Simulation summary

HfZrPd₄ (space group Cmmm, No. 65) by PET-MAD-S 1.6 (machine-learned potential) -> max. Γ phonon freq. (computed cell) 204.3 cm-1, excess enthalpy over a mechanical mixture of I4/mmm HfPd₂ and I4/mmm ZrPd₂ 1.644 meV atom⁻¹
Cs₂GeP₂ (space group Ibam, No. 72), (100) plane strained biaxially by -2.4% by HSE06 -> lowest optical phonon frequency at Γ (imaginary shown as negative) 37.35 cm-1
Al2BAs3 (space group I-4m2) by TM -> calculated band gap 0.81 eV
antifluorite lithium oxide, +1% [001] uniaxial strain by PBEsol (remark: without LO-TO splitting) -> highest-frequency Γ mode without LO–TO splitting 540 cm-1; vs experiment: unstrained Li2O (antifluorite, Fm-3m): highest zone-centre phonon = 520 cm⁻¹ (powder, Raman spectroscopy)
Ca₄SnP (space group P4/mmm, No. 123) by PET-MAD-S 1.6 (machine-learned potential) -> formation enthalpy -0.87 eV per atom
PbGeSi₂O₈ (space group Immm, No. 71) by r²SCAN -> transverse elastic wave velocity in the polycrystal 4.244 km s⁻¹, θ_D from the mean sound velocity 661.8 K
SrCaAg₂Ga₂ (space group P3̄m1, No. 164) by r²SCAN -> calculated band gap 0.00 eV
Cd₂Si₂AsP₃ (space group C2, No. 5) by evGW@r2SCAN -> calculated band gap 1.86 eV
Ag₅Al (space group P4/mmm, No. 123), -0.75% [100] uniaxial strain by r²SCAN -> lattice parameter c 12.00 Å, volumetric mass density 9.288 g/cm³, mean nearest-neighbor separation 2.832 Å, shortest bond length from Ag to its first coordination sphere 2.772 Å, distance from silver to the furthest atom in its first coordination sphere 2.934 Å, mean ε_trans 0.265 %
Ge₇S₂Se₂Te₃ (space group R3̄m, No. 166) by r²SCAN (remark: doubtful: the gap is so narrow that the bands may be inverted) -> m_e* 0.14 m_e
La6Tl4AlGa (space group C2/m) by PET-OMat-S (machine-learned potential) -> cell volume per atom 30.3 Å³/atom
ScGeSbS₄ (space group R3m, No. 160) by optB86b-vdW -> m_e* 1.01 m_e
MnP-type nickel monosilicide (space group Pnma, No. 62), +2% [100] uniaxial strain by r²SCAN (remark: without LO-TO splitting) -> highest-frequency Γ mode without LO–TO splitting 415 cm-1; vs experiment: NiSi (Pnma): highest zone-centre phonon = 398 cm⁻¹ (film, Raman scattering at room temperature)
Al₃Ge (space group Pm3̄m, No. 221) by vdW-DF2 -> near-Fermi-level density of states (DOS, window half-width ≈ 0.2 eV) 0.457 states/eV per atom
orthorhombic BTO, shear strain of +1.12% between the [100] and [001] directions by PBEsol (remark: without LO-TO splitting) -> highest-frequency Γ mode without LO–TO splitting 523 cm-1; vs experiment: unstrained BaTiO3 (Amm2): highest zone-centre phonon = 532 cm⁻¹ (Raman scattering)
TlInZnSiTe₄ (space group I222, No. 23), +0.5% [100] uniaxial strain by r²SCAN (remark: without LO-TO splitting) -> highest-frequency Γ mode without LO–TO splitting 346 cm-1